First-principles data

At the r²SCAN level, In (indium) [#166] shows a cell volume per atom of 27 A^3/atom. Experimentally, In (I4/mmm) has a volume of 26.02 Å³/atom (diffraction). According to GFN1-xTB (tight binding), Sn2Si3 [C2/m] (+3.6% shear strain between [001] and [010]) has a total energy per atom referenced to zero strain of 3.095 meV per atom and a shearing stress of 1.103 GPa. According to GGA-PBE, CoNiSi4 [#123] ((001) biaxial strain, ε = -4.5%) has a wavenumber of the lowest-lying optical phonon at the Brillouin zone centre (negative if imaginary) of 200.4 cm-1. At the GGA-PBEsol level, L12-ordered NiPd3 shows a DOS near EF (about ±0.2 eV) of 1.765 states/eV per atom, a mean Fermi velocity ⟨vF⟩ of 2.671 10⁵ m/s, an electron spin polarization in an energy window around EF of -54.14 %, a largest local magnetic moment (spin contribution) of 0.828 μB, a G_VRH of 76.53 GPa and a Young's modulus E in the Hill approximation of 205.6 GPa. At the LDA level, Hf2SSe3 [#164] (P-3m1 ordering, 12% unlike pairs) (remark: doubtful: it includes the strain energy of another functional's geometry) shows a formation enthalpy of -1.4 eV/atom. According to r2SCAN+rVV10, MgSnO2 [P4/nmm] has a cell volume per atom of 17 A^3/atom. At the GGA-PBE level, CdSnSeTe [#156] shows a formation enthalpy of -0.4 eV/atom. According to LDA, HfSnS2Se2 [#156] ((0001) biaxial strain, ε = -1%) (remark: doubtful: the gap is so narrow that the bands may be crossed or inverted) has a calculated energy band gap of 0.0 eV. According to r²SCAN, ideal β-cristobalite germanium dioxide [#227] has a cell volume per atom of 21 A^3/atom. Experimentally, GeO2 (P42/mnm) has a volume of 9.22 Å³/atom (diffraction). At the MACE-MPA-0+D3(BJ) (machine-learned potential) level, In3AlBi4 [#156] shows a formation enthalpy of 0.1 eV/atom. According to PET-OMAD-S (machine-learned potential), GeSb2Se4 [#119] has a formation enthalpy of -0.2 eV/atom. According to HSE06@PBE, GeSnO4 [#115] has a calculated energy band gap of 2.1 eV. At the PBE0@PBE level, W3MoO12 [#75] shows a calculated energy band gap of 3.0 eV. At the r²SCAN level, AlTaCo6 [P4/mmm] shows a DOS near EF (about ±0.2 eV) of 0.806 states/eV per atom, an electron spin polarization in an energy window around EF of -83.25 % and a largest local magnetic moment (spin contribution) of 1.549 μB. According to GGA-PBEsol, MnTiPSb [P3m1] (at 2 GPa) has a net magnetization of 0.7 Bohr magnetons per atom. According to HSE06@PBE, beta-indium monoselenide [#194] ((0001) biaxial strain, ε = +1.5%) has a calculated direct band gap of 0.698 eV. In the lab, unstrained InSe (P63/mmc) shows a band gap of 1.28 eV.